{"compound": "Ga2Al5P4As3", "space_group": "R3m", "system": "+1% biaxial strain in the (10-10) plane", "method": "PBEsol", "CBM effective mass [m_0]": 0.34}
{"compound": "gamma-manganese sulfide", "space_group": "P63mc", "system": "at 1 GPa", "method": "PBEsol+SOC", "remark": "not the ground state", "calculated bandgap energy [eV]": 0.00}
{"compound": "Ti4AlSnC2", "space_group": "P-6m2", "system": "on the lattice of Ti4AlGeC2", "method": "PBEsol", "calculated bandgap energy [eV]": 0.00}
{"compound": "La4Ni3PtO10", "space_group": "P-1", "system": "-3% biaxial strain in the (001) plane, other dimensions held", "method": "SevenNet-l3i5 (machine-learned potential)", "strain energy [meV/atom]": 19.31, "direction-averaged in-plane stress σip (positive for tension) [GPa]": -8.691}
{"compound": "Li2SiO3", "space_group": "Cmc21", "system": "+1.2% uniaxial strain along [010]", "method": "rigid-ion Morse (force field)", "volume [Å3/atom]": 10.1, "experimental value": "unstrained Li2SiO3 (Cmc21): volume 9.84 Å³/atom (diffraction)"}
{"compound": "HfCo2Sn", "space_group": "P4/mmm", "method": "PBEsol", "net spin moment [Bohr magnetons per atom]": 0.25, "experimental value": "HfCo2Sn (Fm-3m): saturation moment per atom 0.388 μB (at 4.2 or 5 K)"}
{"compound": "PtNiSi2", "space_group": "Pm", "system": "-1.6% biaxial strain in the (001) plane", "method": "PBEsol", "volume [Å3/atom]": 13.2}
{"compound": "CsNpAgS3", "space_group": "Cmcm", "system": "+1.2% biaxial strain in the (001) plane", "method": "PBEsol", "distance from silver to the furthest atom in its first coordination sphere [Å]": 2.522, "lattice strain Δd/d0 of the (001) planes [%]": -0.273}
{"compound": "Sc3Cu2Si4", "space_group": "C2/m", "method": "r2SCAN", "unit-cell edge length a [Å]": 9.892, "length of lattice vector b [Å]": 3.970, "lattice constant c [Å]": 7.670, "crystallographic density Dx [g/cc]": 4.337, "nearest-neighbor distance averaged over all atoms [Å]": 2.464, "lattice angle β of the conventional cell [degrees]": 107.9}
{"compound": "Sc3InAl2N6", "space_group": "Amm2", "system": "+1.2% uniaxial strain along [010]", "method": "r2SCAN", "volume [Å3/atom]": 10.8}
{"compound": "anti-CdI2-type Ti2O", "space_group": "P-3m1", "system": "+1% uniaxial strain along [0001]", "method": "GFN1-xTB (tight binding)", "volume [Å3/atom]": 12.6}
{"compound": "thallium bismuth sulfide", "space_group": "R3m", "method": "HSE06", "calculated bandgap energy [eV]": 1.24, "experimental value": "TlBiS2 (R-3m): band gap 0.4 eV"}
{"compound": "RuCuAl", "space_group": "Imma", "method": "PBEsol", "unit-cell edge length a [Å]": 4.620, "length of lattice vector b [Å]": 4.983, "lattice constant c [Å]": 6.616, "crystallographic density Dx [g/cc]": 8.355, "nearest-neighbor distance averaged over all atoms [Å]": 2.459}
{"compound": "TiHf2NbO8", "space_group": "C222", "method": "SOGGA11", "remark": "doubtful: it includes the strain energy of another functional's geometry", "E_form [eV atom⁻¹]": -2.88}
{"compound": "MgCdHg2Se4", "space_group": "R3m", "system": "R3m order with 40% unlike pairs", "method": "SevenNet-0+D3(BJ) (machine-learned potential)", "E_rel (reference: R3m ordering, 20% unlike pairs) [meV/atom]": 6.825}
{"compound": "Sn2Cu5S7", "space_group": "C2", "system": "-1.2% biaxial strain in the (100) plane", "method": "PBEsol", "volume [Å3/atom]": 19.0, "experimental value": "unstrained Sn2Cu5S7 (C2): volume 19.59 Å³/atom (293 K, diffraction)"}
{"compound": "PbZn5S4Se2", "space_group": "P3m1", "method": "PET-OMat-S (machine-learned potential)", "E_form [eV atom⁻¹]": -0.68}
{"compound": "α-quartz silica", "method": "non-SCC DFTB (tight binding)", "volume [Å3/atom]": 12.3, "experimental value": "volume 12.56 Å³/atom (298 K, diffraction)"}
{"compound": "La2Ni3MnSn4", "space_group": "P-4m2", "method": "PBEsol", "remark": "not the ground state", "calculated bandgap energy [eV]": 0.00}
{"compound": "Cs3Na3P2", "space_group": "P3m1", "method": "PBE0", "calculated bandgap energy [eV]": 0.78}
{"compound": "ScZn5", "space_group": "P6/mmm", "method": "MACE-MPA-0 (machine-learned potential)", "lowest Γ-point phonon frequency excluding acoustic modes (imaginary reported as negative) [cm⁻¹]": 32.44}
{"compound": "TaNbC2", "space_group": "Pm", "method": "PBEsol", "volume [Å3/atom]": 11.0}
{"compound": "AuCl3", "space_group": "P21/c", "system": "+3% shear strain between [001] and [010]", "method": "r2SCAN+D3(BJ)", "calculated minimum direct band gap [eV]": 1.477}
{"compound": "CsScSSe", "space_group": "R3m", "method": "SevenNet-l3i5 (machine-learned potential)", "elastic tensor component C44 [GPa]": 21.22, "Poisson's ratio (Voigt–Reuss–Hill average)": 0.268, "speed of sound (longitudinal, polycrystalline) [km s⁻¹]": 4.031, "speed of sound (shear waves, polycrystal) [km s⁻¹]": 2.269, "θD from the mean sound velocity [K]": 248.0}
{"compound": "Mn3Ga", "space_group": "Pmm2", "system": "at 4 GPa", "method": "PET-OMat-S (machine-learned potential)", "relative enthalpy ΔH vs. the P63/mmc polymorph [meV/atom]": 51.13}
{"compound": "CsInBiH", "space_group": "P3m1", "method": "r2SCAN+rVV10", "unit-cell edge length a [Å]": 4.785, "lattice constant c [Å]": 6.588, "crystallographic density Dx [g/cc]": 5.817, "nearest-neighbor distance averaged over all atoms [Å]": 2.376}
{"compound": "TiSnPt10P2", "space_group": "I4/mmm", "method": "r2SCAN", "volume [Å3/atom]": 15.6}
{"compound": "AuInSnTe4", "space_group": "I-4", "system": "on the lattice of AgInSnTe4", "method": "GW (G0W0 from r2SCAN)", "calculated minimum direct band gap [eV]": 0.921}
{"compound": "IrCoNi2Si8", "space_group": "R-3m", "system": "at 6 GPa", "method": "BEEF-vdW", "volume [Å3/atom]": 13.3}
{"compound": "Rb3ClBr2", "space_group": "P-3m1", "method": "HSE06", "volume [Å3/atom]": 40.5}
{"compound": "C20Cl14N4", "space_group": "P-1", "system": "at 3 GPa", "method": "WC", "hole effective mass (harmonic mean over directions) [m_0]": 3.186}
{"compound": "CaTi2In4", "space_group": "I4/mmm", "method": "OFR2", "E_form [eV atom⁻¹]": -0.31}